Calculated properties

DFT-PBEsol predicts that gupeiite (Fe3Si) (-3.6% strain along [110], no Poisson relaxation) has a lowest zone-center optical phonon frequency (negative if imaginary) of 273.4 1/cm.
DFT (r2SCAN) gives InPdRhY (F-43m) a lowest zone-center optical phonon frequency (negative if imaginary) of 97.83 1/cm.
DFT (r2SCAN) predicts that In4N5Ti (I-4m2) has a mean atomic volume of 15 Å^3/atom.
vdW-DF3-opt2 predicts that AgBCu2 (R3m) has a density of electronic states g(E) within roughly 0.2 eV on either side of the Fermi level of 0.343 states/eV per atom.
PET-OMat-S (machine-learned potential) gives RuWCN (I41md) a mean atomic volume of 11 Å^3/atom.
SCAN+rVV10 gives ZrTiSe2S2 (P2/m) a mean atomic volume of 22 Å^3/atom.
hybrid DFT (HSE06) predicts that LaOPZn (R-3m) (under uniaxial strain of -1.5% in the [11-20] direction) has a calculated lowest direct band-gap energy E_dir of 1.980 eV, a strain energy per atom of 1.977 meV/atom and an applied uniaxial stress (σ > 0 for tension) of -2.292 GPa. When unstrained LaOPZn (P4/nmm) is measured, the band gap is 1.5 eV (approximate).
HISS gives Ge5Si3 (P-4m2) a calculated bandgap energy of 1.2 eV.
M06-2X predicts that B4 MgSe ((11-20) plane strained biaxially by +1.5%, remaining dimensions unchanged) has a calculated lowest direct band-gap energy E_dir of 5.634 eV. In the lab, unstrained MgSe (zinc blende, F-43m) shows a band gap of 4.05 eV (300 K).
r²SCAN+D3(BJ) predicts that Bi2BrClSe2 (Pm) has a maximum zone-centre vibrational frequency of the computational cell of 187.3 1/cm.
LDA+U+SOC gives CrF6InSn (P3) a largest atomic spin magnetic moment of 2.951 μB and a largest absolute orbital contribution to an atom's magnetic moment of 0.048 μB.
WC gives Al3Y (Pm-3m) (constrained to the Mg3Y lattice) a lowest zone-center optical phonon frequency (negative if imaginary) of 65.57 1/cm.
DFT (r2SCAN) predicts that Br2Cl4Cs2Se (I4/mmm) ((001) plane strained biaxially by +3%, remaining dimensions unchanged) has a static dielectric constant ε0 of 7.
EV93 predicts that KCdBiCl6 (P312) has a one-third of the trace of the high-frequency dielectric tensor of 2.941, a long-wavelength index of refraction (isotropic average) of 1.715 and a birefringence Δn (ne − no) of -0.139.
DFT (r2SCAN) predicts that BaLaMg4 (F-43m) has a lattice constant a of 9.055 angstrom, a crystallographic density Dx of 3.341 g cm⁻³ and a mean nearest-neighbour distance of 3.360 angstrom.
r²SCAN+D3(BJ) predicts that P2V (C2/m) (under uniaxial strain of +1.6% in the [001] direction) has a density of electronic states g(E) within roughly 0.2 eV on either side of the Fermi level of 0.153 states/eV per atom, a strain energy per atom of 3.594 meV/atom and an applied uniaxial stress (σ > 0 for tension) of 5.250 GPa.
vdW-DF3-opt1 gives Ga2MgSrZn (I-4m2) (at 3 GPa) a density of electronic states g(E) within roughly 0.2 eV on either side of the Fermi level of 0.406 states/eV per atom.
SevenNet-0 (machine-learned potential) gives Ag3O4P (I-42m) a formation enthalpy of -1.1 eV/atom. In experiments on Ag3O4P (cubic, P-43n), the formation enthalpy is -990 kJ/mol (298 K).
DFT-PBEsol predicts that VO (P-62m) (remark: doubtful) has a mean atomic volume of 9 Å^3/atom. As measured, VO (Fm-3m) has a volume of 8.57 Å³/atom (diffraction).
hybrid DFT (HSE06) gives VW (Fd-3m) (remark: without LO-TO splitting) a top zone-centre optical mode of 300 1/cm.
DFT-PBEsol gives BaMg2O3 (Immm) a formation enthalpy of -2.7 eV/atom.
DFT (r2SCAN) predicts that Ti3Pd (Pm-3n) has a crystallographic density Dx of 6.482 g cm⁻³, a mean nearest-neighbour distance of 2.595 angstrom, a lattice constant a of 5.041 angstrom and an average Pd-site bond length (12 nearest neighbors) of 2.818 angstrom. In the lab, it shows a = 5.055 Å (A15).
SG4 predicts that tetragonal FeSi2 ((001) biaxial strain, ε = -1.6%) has a lowest zone-center optical phonon frequency (negative if imaginary) of 234.9 1/cm.
DFT (r2SCAN) gives Ti2CuSn (P4/mmm) a calculated bandgap energy of 0.0 eV.
DFT (r2SCAN) gives AlCa2Sn3 (Cm) (constrained to the Ca2Ga3Al lattice) a lowest zone-center optical phonon frequency (negative if imaginary) of 67.91 1/cm.
DFT-PBEsol gives HRb (R3m) (constrained to the CsH lattice) (remark: without LO-TO splitting) a top zone-centre optical mode of 654 1/cm.
PET-OMat-S (machine-learned potential) gives F6RbTc (Fm-3m) a lowest zone-center optical phonon frequency (negative if imaginary) of 47.07 1/cm.
r²SCAN+SOC predicts that Au2Ga3InTi2 (Fmmm) has a formation enthalpy of -0.4 eV/atom.
DFT-PBEsol gives AlGaNa2S4 (I-42m) a bulk modulus K of 37 GPa.
DFT (r2SCAN) predicts that AuBa2P (Fm-3m) ((111) biaxial strain, ε = +0.75%) has a lattice constant a of 7.905 angstrom, a crystallographic density Dx of 6.760 g cm⁻³, a mean nearest-neighbour distance of 3.390 angstrom, a shortest Ba nearest-neighbour distance of 3.389 angstrom, a maximum first-shell bond length around barium of 3.434 angstrom and an out-of-plane strain normal to (111) of -0.624 %.
DFT-PBEsol predicts that NScSnZr (P-6m2) has a mean atomic volume of 17 Å^3/atom.
HSE03+SOC predicts that Ta2NbSi (Ama2) (+1% biaxial strain in the (010) plane) has a density of electronic states g(E) within roughly 0.2 eV on either side of the Fermi level of 0.836 states/eV per atom, a strain energy per atom of 2.944 meV/atom and an average in-plane stress (tensile positive) of 2.917 GPa.